First-principles data

Formula & Symmetry & Case & experiment & Method & Remark & Result \\
\hline
zinc-blende SiGe & - & Ga substitutional on Si (GaSi), 12.5% Ga-doped & Si0.5Ge0.5 (alloy, amorphous): optical gap = 1.43 eV (film, hydrogenated a-Si,Ge:H, about 50 at.% Ge, magnetron sputtered, Tauc plot) & rSCAN & - & calculated largest gap near E$_{F}$ 0.570 eV; calculated occupied-unoccupied gap 0.000 eV \\
WSSe & P$\bar{6}$m2, #187 & - & WSSe (P3m1): optical gap = 1.9 eV (film, 1 layer, 0 K, photoluminescence) & hybrid DFT (HSE06) & - & calculated largest gap near E$_{F}$ 1.398 eV; calculated occupied-unoccupied gap 1.398 eV \\
In$_{3}$Al$_{3}$AsSb$_{5}$ & Pmm2, #25 & neutral Sb on the In site (SbIn) (site 3 of 3), 24 atoms per supercell & - & hybrid DFT (HSE06) & - & calculated largest gap near E$_{F}$ 0.214 eV; calculated occupied-unoccupied gap 0.214 eV \\
Al$_{4}$Se$_{3}$S & P3m1, #156 & - & - & DFT (LDA) & - & calculated largest gap near E$_{F}$ 1.128 eV; calculated occupied-unoccupied gap 1.128 eV \\
Ba3S2Se & P-6m2 & La substituting for Ba (next to 3 S and 3 Se), 16.7% La & - & PBEsol+D3(BJ) & - & calculated largest gap near E$_{F}$ 1.284 eV; calculated occupied-unoccupied gap 0.000 eV \\
4H-ZnS & - & - & band gap = 3.85 eV (4H) & hybrid DFT (HSE06) & - & calculated largest gap near E$_{F}$ 3.519 eV; calculated occupied-unoccupied gap 3.519 eV \\
Li$_{2}$HfMoO$_{6}$ & R3, #146 & - & - & DFT-PBEsol & - & calculated largest gap near E$_{F}$ 2.545 eV; calculated occupied-unoccupied gap 2.545 eV \\
HfSn$_{2}$S$_{5}$Se & P3m1, #156 & neutral Hf on the Sn site (HfSn) (next to 6 S), 36 atoms per supercell & - & r2SCAN+rVV10 & - & calculated largest gap near E$_{F}$ 0.560 eV; calculated occupied-unoccupied gap 0.560 eV \\
MoO$_{3}$ & Pnna, #52 & neutral O interstitial (O$_\text{i}$), 32 atoms per supercell & undoped MoO3 (Pnma): band gap = 2.9 eV & DFT-PBE & - & calculated largest gap near E$_{F}$ 1.353 eV; calculated occupied-unoccupied gap 1.353 eV \\
WMo$_{3}$Se$_{8}$ & Pmm2, #25 & - & - & PBE0 & - & calculated largest gap near E$_{F}$ 1.979 eV; calculated occupied-unoccupied gap 1.979 eV \\
Hf$_{3}$Ge$_{3}$N$_{8}$ & Imm2, #44 & C substitutional on N (CN) (next to 2 Ge and 2 Hf), 3.12% C-doped & - & DFT-PBEsol & - & calculated largest gap near E$_{F}$ 0.451 eV; calculated occupied-unoccupied gap 0.451 eV \\
BaZnOS & Cmcm, #63 & In substitutional on Zn (InZn), 25% In-doped & undoped BaZnOS (Cmcm): band gap = 3.9 eV (powder, diffuse reflectance) & DFT (r2SCAN) & - & calculated largest gap near E$_{F}$ 1.844 eV; calculated occupied-unoccupied gap 0.000 eV \\
Zn4S3Se & P3m1 & - & - & mBJ & - & calculated largest gap near E$_{F}$ 3.313 eV; calculated occupied-unoccupied gap 3.313 eV \\
tetragonal K2PtCl4 & P4/mmm & substitutional Se impurity at the Cl site, 1/16 substitution & - & DFT-PBE & - & calculated largest gap near E$_{F}$ 1.040 eV; calculated occupied-unoccupied gap 0.235 eV \\
SnSiC$_{2}$ & P3m1, #156 & - & - & DFT (r2SCAN) & - & calculated largest gap near E$_{F}$ 1.455 eV; calculated occupied-unoccupied gap 1.455 eV \\
Si$_{7}$Ge & Cm, #8 & Al substitutional on Si (AlSi) (site 5 of 7), 3.57% Al-doped & - & LAK & - & calculated largest gap near E$_{F}$ 0.662 eV; calculated occupied-unoccupied gap 0.000 eV \\
CdZn$_{2}$Te$_{3}$ & P3m1, #156 & neutral Zn on the Cd site (ZnCd), 24 atoms per supercell & - & HSE06@PBE & - & calculated largest gap near E$_{F}$ 1.647 eV; calculated occupied-unoccupied gap 1.647 eV \\
Sn$_{4}$S$_{5}$Se$_{3}$ & P1, #1 & - & SnS1.25Se0.75 (alloy, P-3m1): optical gap = 1.71 eV (300 K, piezoreflectance) & PBE+D3(BJ) & - & calculated largest gap near E$_{F}$ 0.631 eV; calculated occupied-unoccupied gap 0.631 eV \\
Pt$_{3}$ZnO$_{6}$ & Cmmm, #65 & - & - & hybrid DFT (HSE06) & - & calculated largest gap near E$_{F}$ 1.202 eV; calculated occupied-unoccupied gap 1.202 eV \\
Ba$_{2}$SnO$_{4}$ & I4/mmm, #139 & Ga substitutional on Sn (GaSn), substitution level 1/5 & - & DFT-PBE & - & calculated largest gap near E$_{F}$ 2.485 eV; calculated occupied-unoccupied gap 0.000 eV \\
GeSiO$_{4}$ & Cmmm, #65 & Ga substitutional on Si (GaSi), substitution level 1/4 & - & DFT-PBE & - & calculated largest gap near E$_{F}$ 2.863 eV; calculated occupied-unoccupied gap 0.000 eV \\
double perovskite Ba$_{2}$LuNbO$_{6}$ & - & neutral O vacancy (VO), 30 atoms per supercell & - & DFT-PBE & - & calculated largest gap near E$_{F}$ 2.271 eV; calculated occupied-unoccupied gap 0.000 eV \\
hexagonal GaVC2 & P63mc & mercury substitutional on gallium, 12.5% Hg doping & - & DFT-PBEsol & - & calculated largest gap near E$_{F}$ 0.224 eV; calculated occupied-unoccupied gap 0.000 eV \\
MgHgS$_{2}$ & R3m, #160 & P substitutional on S (PS) (next to 1 Hg and 3 Mg), substitution level 1/14 & - & DFT (LDA) & - & calculated largest gap near E$_{F}$ 0.745 eV; calculated occupied-unoccupied gap 0.000 eV \\
A-type Y$_{2}$O$_{3}$ & P$\bar{3}$m1, #164 & neutral O vacancy (VO) (4-fold site), 30 atoms per supercell & undoped Y2O3 (Ia-3): band gap = 5.6 eV (approximate value) & DFT-PBEsol & - & calculated largest gap near E$_{F}$ 2.838 eV; calculated occupied-unoccupied gap 0.975 eV \\
Al$_{2}$B$_{3}$N$_{5}$ & Cm, #8 & - & - & DFT-PBEsol & - & calculated largest gap near E$_{F}$ 2.475 eV; calculated occupied-unoccupied gap 2.475 eV \\
theta-Al2O3 & C2/m & neutral O vacancy (site 2 of 3), 30-atom cell & undoped Al2O3 (θ, C2/m): band gap = 7.4 eV & vdW-DF2 & - & calculated largest gap near E$_{F}$ 3.958 eV; calculated occupied-unoccupied gap 3.958 eV \\
WMoO$_{6}$ & P4mm, #99 & vanadium substitutional on W, substitution level 1/4 & - & DFT-PBE & doubtful: the cell's symmetry or starting geometry may have kept it from a lower structure & calculated largest gap near E$_{F}$ 0.227 eV; calculated occupied-unoccupied gap 0.000 eV \\
cubic ZnIn$_{2}$S$_{4}$ & - & neutral interstitial Li (Li$_\text{i}$), 28 atoms per supercell & undoped ZnIn2S4 (Fd-3m): band gap = 2.0 eV (powder, UV-vis absorption edge) & DFT-PBE & - & calculated largest gap near E$_{F}$ 1.026 eV; calculated occupied-unoccupied gap 0.000 eV \\
vacancy-ordered double perovskite Cs$_{2}$SnI$_{6}$ & - & - & - & hybrid DFT (HSE06) & - & calculated largest gap near E$_{F}$ 2.449 eV; calculated occupied-unoccupied gap 1.012 eV \\
ZrO$_{2}$ & P4$_{2}$/nmc, #137 & N substitutional on O (NO), 12.5% N-doped & undoped ZrO2 (tetragonal, P42/nmc): band gap = 5.8 eV & HSE06@PBE & doubtful & calculated largest gap near E$_{F}$ 2.059 eV \\
Cs$_{2}$AgYCl$_{6}$ & Fm$\bar{3}$m, #225 & Ce substitutional on Y (CeY), substitution level 1/4 & - & hybrid DFT (HSE06) & doubtful & calculated largest gap near E$_{F}$ 4.691 eV \\